First-principles data

| Crystal | Symmetry | System | Method | Remark | Highest phonon wavenumber at q = 0 (without LO–TO splitting) [1/cm] | measured |
|---|---|---|---|---|---|---|
| half-Heusler FeTaSb | F-43m | - | PET-OMat-S+D3(BJ) (machine-learned potential) | without LO-TO splitting | 276 | - |
| B2 ZnY | Pm-3m | - | DFT-r2SCAN | without LO-TO splitting | 148 | - |
| Na2O | Fm-3m | - | DFT-PBEsol | without LO-TO splitting | 281 | - |
| xenotime-type scandium orthoarsenate | - | - | PET-OMAD-S (machine-learned potential) | without LO-TO splitting | 877 | - |
| Co6WTi | P-6m2 | - | SevenNet-l3i5 (machine-learned potential) | without LO-TO splitting | 275 | - |
| wulfenite (lead molybdenum oxide) | I41/a | - | PET-OMAD-S (machine-learned potential) | without LO-TO splitting | 848 | highest zone-centre phonon = 876 cm⁻¹ (tetragonal wulfenite, powder, Raman spectroscopy) |
| ordered Ta0.75Nb0.25C | Pm-3m | - | DFT-PBEsol | without LO-TO splitting | 619 | - |
| cubic dimagnesium stannide | - | at a pressure of 2 GPa | DFT-PBEsol | without LO-TO splitting | 230 | Mg2Sn (antifluorite, Fm-3m) at ambient pressure: highest zone-centre phonon = 221 cm⁻¹ (ceramic, 300 K, Raman spectroscopy) |
| rutile-type silicon(IV) oxide | - | +2% [110] uniaxial strain | DFT-PBEsol | without LO-TO splitting | 909 | unstrained SiO2 (rutile (stishovite), P42/mnm): highest zone-centre phonon = 967 cm⁻¹ (Raman scattering) |
| wurtzite silver monoiodide | - | at a pressure of 1 GPa | PBEsol+D3 | without LO-TO splitting | 149 | AgI (P63mc): highest zone-centre phonon = 112 cm⁻¹ (nanostructure, Raman scattering) |
| B2 IrY | - | - | DFT-PBEsol | without LO-TO splitting | 150 | - |
| B3P2Sb | I-4m2 | - | DFT-PBEsol | without LO-TO splitting | 745 | - |